At the PBEsol level, RhPt2Al2 (Cmmm) shows a density of states N(E) averaged over approximately EF ± 0.4 eV of 0.273 states/eV per atom.
At the SevenNet-l3i5 (machine-learned potential) level, Zr₃Pt₂Ni (P2₁/m) shows a volume per atom of 18.6 Å^3/atom.
Experiment gives KNbO3 (orthorhombic perovskite, Amm2) a formation enthalpy of -1336 kJ/mol (powder, 298 K, oxide melt solution calorimetry with thermochemical cycle). At the r2SCAN level, cubic perovskite potassium metaniobate shows an enthalpy of formation of -2.82 eV atom⁻¹.
At the PBEsol level, V₂InC (P6₃/mmc) shows a density of states N(E) averaged over approximately EF ± 0.4 eV of 0.665 states/eV per atom.
According to mBJ, Mg₃ZnSe₄ (P4̄3m) has an orientationally averaged effective hole mass (harmonic average) of 0.634 m_0 and a median ħω of optical transitions of 7.123 eV.
According to r2SCAN, CdHgSe₂ (P4̄m2) (2 + 2 superlattice) has a volumetric mass density of 6.674 g/cc, a mean nearest-neighbor separation of 2.666 Å, a lattice constant a of 4.364 Å, a length of lattice vector c of 12.30 Å, an average distance between Cd and its 4 nearest neighbours of 2.660 Å and an average distance between Hg and its 4 nearest neighbours of 2.680 Å.
According to r2SCAN, TiCu₃ (Pmmn) has an enthalpy of formation of -0.09 eV atom⁻¹.
According to r2SCAN+rVV10, a sheet of SnAt2 (two layers, turned 180°, At over Sn) has a lattice constant a of 4.533 Å, a mean nearest-neighbor separation of 3.263 Å, a z_max − z_min of the atomic positions of 11.14 Å and a centre-to-centre interlayer spacing of 7.243 Å.